Computed values

Calculations on BiCuPdS3 (#19) with HSE06 yield a theoretical smallest direct band-gap energy Eg,dir of 1.33 eV.
With Boltzmann equation in r²SCAN, we obtain for wurtz-stannite Li2CdSnS4 a coherence fraction κC/(κP + κC) at 300 K from r2SCAN BTE calculations of 2.00 %, an anisotropy factor κ_lat(max)/κ_lat(min) at T = 300 K from the BTE with the r2SCAN meta-GGA of 2.35, a 300 K lattice thermal conductivity (LTC) in the lowest-κ direction from r2SCAN Boltzmann transport calculations of 3.32 W/m·K, a mean fractional phonon linewidth at T = 300 K from r²SCAN Boltzmann transport calculations of 1.30 % and a directionally averaged lattice thermal conductivity κL at 300 K from the r2SCAN phonon BTE of 5.61 W/m·K.
With r²SCAN+rVV10, we obtain for BaCdGeTe4 (Ama2) a B0 of 26 GPa.
With r²SCAN's bands fitted to HSE06's (with spin-orbit coupling), we obtain for Sr3InP3 (Pnma) an Eg used (HSE06+SOC) of 1.42 eV.
Calculations on La4Rh3Au (#25) with r²SCAN yield a volume of 24.6 Å3/atom.
Calculations on ZnIn2GeN4 (#121) with HSE06+D3 yield a theoretical band gap of 1.69 eV.
Measurements on AlNbO4 (C2/m) find a thermal conductivity of 2 W/(m K) (polycrystal, 90.6% dense, 298 K, laser flash with DSC heat capacity). With r²SCAN, we obtain for monoclinic AlNbO4 an a-axis lattice thermal conductivity at 300 K (r2SCAN, phonon BTE) of 14.73 W/m·K, a component of the lattice thermal conductivity tensor along b at 300 K (DFT-r2SCAN, BTE) of 21.16 W/m·K, a κL along c at 300 K (r2SCAN-BTE) of 15.19 W/m·K, a Λ at κ_cum/κL = 0.5 (r2SCAN phonon BTE, 300 K) of 76.0 nm, a lattice contribution to the thermal conductivity at 300 K (directional average, single isotope per element, r2SCAN + BTE) of 17.07 W/m·K and a four-phonon contribution to the total scattering rate of heat-carrying phonons at 300 K (BTE, r2SCAN) of 3.4 %.
With vdW-DF3-opt2, we obtain for RbAgCd2 (#160) a volume of 32.3 Å3/atom.
Calculations on CdTi2O5 (#63) with HSE06 yield a formation energy from the elements of -2.63 eV per atom.
Calculations on LaAu3In4 (P4/mmm) with r²SCAN+rVV10 yield a median-to-maximum ratio of the plasma frequencies along the three principal axes of 1, a solar absorption efficiency of a flat surface of 34 % and a localised surface plasmon Q factor (−ε1/ε2) for 300 nm light of 0.78.
Calculations on the (10-17) face of LiGe3SbTe5 (#160) with r²SCAN (remark: perhaps lowered by a distortion) yield an E_surf of 0.24 J/m².
Calculations on Y5CuPb3 (#193) with r²SCAN yield a volume of 27.1 Å3/atom.
With HSE06, we obtain for M-type LuTaO4 (#15) a theoretical smallest direct band-gap energy Eg,dir of 5.90 eV.
Calculations on HgGa4As4Se (#44) with HSE06 yield a theoretical band gap of 1.04 eV.
Calculations on Li2Ba2In (#15) with r²SCAN yield a B0 of 16 GPa.
Calculations on NaAg3HfTe4 (P-43m) with r²SCAN yield a net magnetic moment μ of 0.00 μB/atom.